Calculated properties

| Formula | Symmetry | Case | Functional | Result | experiment |
|---|---|---|---|---|---|
| trigonal WMo₂ | P-3m1 | under biaxial strain of +1.2% in the (0001) plane | r2SCAN meta-GGA | a-axis lattice constant 4.525 Å; cell length c 2.710 Å; mass per unit volume 12.98 g/cm^3; average nearest-neighbor distance 2.710 Å; shortest Mo nearest-neighbour distance 2.710 Å; longest Mo–X distance (X = first-shell neighbor) 2.766 Å | - |
| rhombohedral GaAlP₂ | R3m | - | GFN1-xTB (tight binding) | lowest zone-center optical phonon frequency (negative if imaginary) 82.43 cm^-1 | - |
| Ni | Fm-3m | - | DFT (PBE) | elastic modulus C12 157.6 GPa; elastic modulus C44 128.0 GPa; largest atomic spin magnetic moment 0.606 Bohr magnetons; ν_VRH 0.295; longitudinal acoustic velocity (polycrystalline average) 5.980 km/s; S-wave velocity of the polycrystalline material 3.225 km/s | C12 147.3 GPa (fcc), C44 124.7 GPa (fcc), ordered moment 0.6 μB (for Ni, reduced to saturation at 0 K), Poisson's ratio 0.31 (polycrystal, 295 K), longitudinal speed of sound 5.63 km/s (293 K, isotropic solid), transverse speed of sound 2929 m/s (293 K, unmagnetized, soft) |
| tetragonal SmY₂O₄Cl | P4/mmm | - | DFT (PBEsol) | density of electronic states g(E) within roughly 0.2 eV on either side of the Fermi level 0.747 states/eV per atom; spin polarization around the Fermi energy 100 %; largest atomic spin magnetic moment 5.097 Bohr magnetons | - |
| rhombohedral MoSTe | R3m | - | rev-vdW-DF2 | average volume per atom 21.6 Å3/atom | - |
| cubic aluminum nitride (AlN) | Fm-3m | under biaxial strain of -4.5% in the (110) plane | MEAM (force field) | lowest zone-center optical phonon frequency (negative if imaginary) 446.8 cm^-1 | - |
| trigonal HfSiC₂ | P3m1 | - | DFT-LDA | effective mass of electrons 0.59 m_0 | - |
| orthorhombic Ag₂ClI | Amm2 | - | DFT-LDA | average volume per atom 22.6 Å3/atom | - |